* monoclinic Co3GaSn5 [C2/m]: r²SCAN formation energy per atom 0.08 eV per atom
* tetragonal Ca3Ga2O6 [I4/mmm], (001)-oriented surface: r²SCAN surface energy per unit area 1.02 J m-2
* orthorhombic ScAlTe3 [Ama2]: HSE theoretical direct band gap 1.39 eV
* Ni3Sn-type Mn3Sn: r²SCAN volume 16.5 Å³ per atom; vs experiment: volume 15.77 Å³/atom (diffraction)